Calculated properties

compound; system; theory; remark; result; experimental value
CaTiO3 perovskite containing 1 titanium vacancy and 2 oxygen vacancies per 8 formula units; lowest arrangement found, stress-free, space group P1, pseudocubic axes a ≤ b ≤ c; DFT-PBEsol; not checked against measurements; "lattice constant a 3.784 Å; lattice constant b 3.797 Å; lattice constant c 3.839 Å; volume per formula unit 55.16 Å³; mean bond angle at the anions that join octahedra 153.9 degrees; largest deviation of a cell angle from 90° 0.2 degrees"; -
AuCd-type MoPt; axes b < a < c; DFT-PBEsol; -; "lattice constant a 4.454 Å; lattice constant b 2.719 Å; lattice constant c 4.914 Å"; a = 4.475, b = 2.729, c = 4.914 Å (on the paper's own axes)
wurtzite GaN with Mg on 4.17% of the cation sites and Sn on 4.17% of the cation sites; stress-free, one quasi-random Ga44Mg2Sn2N48 cell; DFT-r2SCAN; not checked against measurements; "lattice constant a 3.204 Å; lattice constant c 5.210 Å"; -
zinc-blende-type ZnO alloyed with Mg at a cation fraction of 25%; stress-free, one quasi-random Zn36Mg12O48 cell; DFT-PBEsol; not checked against measurements; lattice constant a 4.551 Å; -
polar orthorhombic (Pca21) ZrO2 with Sc on 6.25% of the cation sites and V on 6.25% of the cation sites; stress-free, one quasi-random Zr28Sc2V2O64 cell; DFT-HSE06; "not checked against measurements; the polar phase is strongly distorted"; "lattice constant a 5.313 Å; lattice constant b 5.034 Å; lattice constant c 5.076 Å"; -
perovskite LaScO3; (111) film at 0% biaxial strain, space group Pnma, pseudocubic axes a ≤ b ≤ c; r²SCAN+rVV10; "not checked against measurements; functionals give different space groups"; "lattice constant a 4.026 Å; lattice constant b 4.056 Å; lattice constant c 4.056 Å; volume per formula unit 66.23 Å³; mean bond angle at the anions that join octahedra 148.8 degrees; largest deviation of a cell angle from 90° 0.4 degrees"; -
perovskite compound BaTiO3; (111) film at +2% biaxial strain, space group Cm, pseudocubic axes a ≤ b ≤ c; DFT (LDA); not checked against measurements; "lattice constant a 3.986 Å; lattice constant b 3.994 Å; lattice constant c 3.994 Å; volume per formula unit 63.56 Å³; mean bond angle at the anions that join octahedra 171.8 degrees; largest deviation of a cell angle from 90° 1.1 degrees"; -
layered hexagonal Zn0.67Mg0.33O with Ti donors on 2.08% of the cation sublattice and compensating metal-site vacancies on 2.08% of it, flat layers imposed; stress-free, one quasi-random Zn30Mg16TiO48 cell; DFT-PBEsol; not checked against measurements; "lattice constant a 3.446 Å; lattice constant c 4.356 Å"; -